First-principles data

Rb2H4SeSI2 (Pmm2) / r2SCAN / cell volume per atom: 33.6 Å^3/atom
Mg2ScSn intermetallic (P4/mmm), under biaxial strain of +1.2% in the (001) plane / PBEsol / cell volume per atom: 21.6 Å^3/atom
ZrCuSi (zirconium copper silicide) (P-6m2) / rev-vdW-DF2 / cell volume per atom: 15.9 Å^3/atom
Ta3CuZn2 intermetallic (P4/mmm) / rVV10 / cell volume per atom: 15.9 Å^3/atom
HfPd2Cu (I4/mmm) / vdW-DF3-opt2 / cell volume per atom: 15.2 Å^3/atom
ordered Mg0.5Hg0.5Se (P-4m2) / PBEsol+D3 (remark: doubtful: it relaxed to a cell whose proportions differ from the given one's by over 8%) / cell volume per atom: 26.2 Å^3/atom
zinc-blende gallium nitride, under biaxial strain of -1.6% in the (001) plane / WC / cell volume per atom: 11.7 Å^3/atom [observed: unstrained GaN (P63mc): volume 11.52 Å³/atom (diffraction)]
MgPt5 intermetallic (Cmmm), ε_[100] = +0.75%, uniaxial / PBEsol / cell volume per atom: 15.0 Å^3/atom
ordered Sc0.5Ga0.5N (P2/m), under biaxial strain of -2.4% in the (100) plane / PET-OMAD-S (machine-learned potential) / cell volume per atom: 10.0 Å^3/atom
Sc2MgO4 (scandium magnesium oxide) (R3m) / LDA / cell volume per atom: 11.7 Å^3/atom
Be3ZnSe4 (beryllium zinc selenide) (P-43m), at 10 GPa / PET-OMat-S (machine-learned potential) / cell volume per atom: 16.8 Å^3/atom
ordered Ge0.5Sn0.5 (Pmma) / GFN1-xTB (tight binding) / cell volume per atom: 28.3 Å^3/atom
Si4C3Ge (Pmm2), at 3 GPa / PBEsol / cell volume per atom: 12.0 Å^3/atom
Mo2Ga intermetallic (I4/mmm) / r2SCAN-L / cell volume per atom: 15.4 Å^3/atom
stannite Cu2CdSiTe4 (I-42m), +3% biaxial strain in the (110) plane / HISS+SOC / cell volume per atom: 29.1 Å^3/atom
MgCd3O4 (Cmmm) / r2SCAN / cell volume per atom: 12.3 Å^3/atom
FeAu2Cu intermetallic (P4/mmm) / PBEsol / cell volume per atom: 14.3 Å^3/atom
BeZn4Se4Te (Cm) / PET-OMAD-S (machine-learned potential) / cell volume per atom: 22.2 Å^3/atom
ZrTiCu4In2 (P4/mmm) / SCAN / cell volume per atom: 15.3 Å^3/atom
FeSi (Pm-3m), +2% biaxial strain in the (111) plane / MS0 / cell volume per atom: 10.3 Å^3/atom
Ca2Au2AsP (P3m1) / HSE06 / cell volume per atom: 21.6 Å^3/atom
ordered Ti0.8Zr0.2SSe (P3m1) / rVV10 / cell volume per atom: 21.7 Å^3/atom
MgTl2Se4 (magnesium thallium selenide) (R-3m) / PET-OMAD-S+D3(BJ) (machine-learned potential) / cell volume per atom: 26.6 Å^3/atom
K2NaGaI4 (potassium sodium gallium iodide) (P2/m) / PBEsol / cell volume per atom: 38.0 Å^3/atom